Task: estimate the PBEsol result for Pb3CdS3Se (R3m) (keeping the MgPb3S3Se lattice).
Answer: effective mass of electrons 0.22 m0

Task: estimate the HSE12s result for wurtzite-stannite HgAg2GeS4.
Answer: energy at which optical absorption first reaches 10 per micrometre 2.906 eV, reflectivity at 589 nm 22.93 %, RI at 589 nm 2.815, k (589 nm) 0.236, RI at 193 nm 2.369 and k (193 nm) 1.391

Q: What does PBEsol give for W5Mo4 (P-3m1)?
A: The near-Fermi-level density of states (DOS, window half-width ≈ 0.2 eV) is 0.508 states/eV per atom.

Task: estimate the r²SCAN+SOC result for Os3Si (Fm-3m).
Answer: near-Fermi-level density of states (DOS, window half-width ≈ 0.2 eV) 1.051 states/eV per atom

Experimentally, unstrained MgTe (P63mc) has a volume of 32.42 Å³/atom (diffraction).
Task: estimate the r²SCAN+SOC result for MgTe (magnesium telluride) (P42/mnm) (ε_[100] = +0.5%, uniaxial).
Answer: cell volume per atom 35.2 A^3/atom

Q: What does r²SCAN+D3(BJ) give for CuP2VS6 (P2/c) (remark: not the ground state)?
A: The mean distance d_avg of the 6 nearest atoms from the Cu site is 2.536 Å.

Task: estimate the TASK result for KRbC2O2 (Cmcm) (ε_[010] = +1.5%, uniaxial) (remark: doubtful).
Answer: hole effective mass (harmonic mean over directions) 3.505 m0

Q: What does PBEsol+SOC give for Ir4MnNd2As3 (P-4m2)?
A: The near-Fermi-level density of states (DOS, window half-width ≈ 0.2 eV) is 1.587 states/eV per atom, the largest local magnetic moment (spin contribution) is 2.946 Bohr magnetons and the largest absolute orbital contribution to an atom's magnetic moment is 2.074 Bohr magnetons.

Q: What does PET-OMat-S (machine-learned potential) give for V5Ge (Cmmm)?
A: The cell volume per atom is 13.5 A^3/atom.

Task: estimate the HSE06 result for Mn4FeRu3Ni4Al4 (P-43m).
Answer: net magnetization 1.39 Bohr magnetons per atom

Task: estimate the AM05 result for VB (vanadium monoboride) (Pnma).
Answer: near-Fermi-level density of states (DOS, window half-width ≈ 0.2 eV) 0.267 states/eV per atom

Q: What does LDA give for Nb3In (Pm-3n) (+2% biaxial strain in the (001) plane)?
A: The near-Fermi-level density of states (DOS, window half-width ≈ 0.2 eV) is 1.578 states/eV per atom.

Q: What does PBEsol give for Ga4RhLaSi2 (P4/mmm)?
A: The near-Fermi-level density of states (DOS, window half-width ≈ 0.2 eV) is 0.349 states/eV per atom, the Hill-averaged shear modulus G_H is 38.15 GPa, the polycrystalline Young's modulus (Hill) is 101.8 GPa, the C11 is 148.9 GPa, the C12 is 78.72 GPa and the C13 is 78.39 GPa.

Q: What does PBEsol give for ZrTiGeSi3 (C2)?
A: The calculated VBM–CBM gap is 0.00 eV.

Task: estimate the r2SCAN result for SnPb3Se3Te (Amm2) (ε_biax = -1% in the (001) plane).
Answer: ΔE vs. the undeformed cell 2.001 meV atom⁻¹ and mean in-plane normal stress in the tension-positive convention -0.971 GPa

Task: estimate the r2SCAN result for TaAl2C2 (Immm).
Answer: formation energy 0.00 eV/atom

Q: What does PBEsol give for SrCa5Te6 (C2/m) (remark: doubtful)?
A: The effective mass of electrons is 0.34 m0.

Q: What does TASK give for HfCuF6 (R-3m) (on the lattice of HfAgF6)?
A: The net magnetization is 0.12 Bohr magnetons per atom.

Task: estimate the PET-OMAD-S (machine-learned potential) result for ZnCd4STeSe3 (C2) (ε_[010] = +0.8%, uniaxial).
Answer: ΔE vs. the undeformed cell 0.137 meV atom⁻¹ and stress along the uniaxial loading direction (positive for tension) 0.211 GPa

Task: estimate the r2SCAN result for ScYO4 (Cm) (ε_biax = -1% in the (001) plane).
Answer: hole effective mass (harmonic mean over directions) 2.100 m0, ΔE vs. the undeformed cell 2.234 meV atom⁻¹ and mean in-plane normal stress in the tension-positive convention -2.808 GPa

Task: estimate the HSEsol result for LaCoNb2O7Br (P4/mmm) (+1.5% biaxial strain in the (001) plane, other dimensions held).
Answer: net magnetization 0.25 Bohr magnetons per atom

Task: estimate the HSE06 result for CdZnGeO4 (P2/m).
Answer: calculated VBM–CBM gap 2.63 eV

Task: estimate the optB88-vdW result for Bi4Zr5 (P63/mcm).
Answer: calculated VBM–CBM gap 0.00 eV

Task: estimate the r²SCAN+rVV10 result for FeWV2 (Fm-3m).
Answer: cell volume per atom 13.0 A^3/atom

Task: estimate the r2SCAN result for CuAuY2 (Fm-3m).
Answer: cell volume per atom 22.0 A^3/atom

Q: What does PET-MAD-S 1.6 (machine-learned potential) give for WNb3Ta4 (P4/mmm)?
A: The frequency of the lowest Γ-point optical mode (negative values denote imaginary frequencies) is 42.92 cm^-1.

Task: estimate the LDA result for GaInAg2Y4 (R-3m).
Answer: calculated VBM–CBM gap 0.00 eV

Q: What does LDA give for FeRh2Ge (Fm-3m)?
A: The cell volume per atom is 12.9 A^3/atom.

Q: What does r²SCAN+rVV10 give for PbSrCu2Lu2Se6 (Amm2)?
A: The formation energy is -1.46 eV/atom.

Q: What does PBEsol give for NiMn2Fe (P2/m) (keeping the FePd2Ni lattice)?
A: The mean Fermi velocity ⟨v_F⟩ is 1.773 10⁵ m/s and the largest local magnetic moment (spin contribution) is 2.944 Bohr magnetons.

Task: estimate the r2SCAN result for LuSrF5 (Immm) (remark: doubtful).
Answer: hole effective mass (harmonic mean over directions) 3.767 m0

Q: What does r2SCAN give for Pt6TaMg (P4/mmm)?
A: The formation energy is -0.77 eV/atom.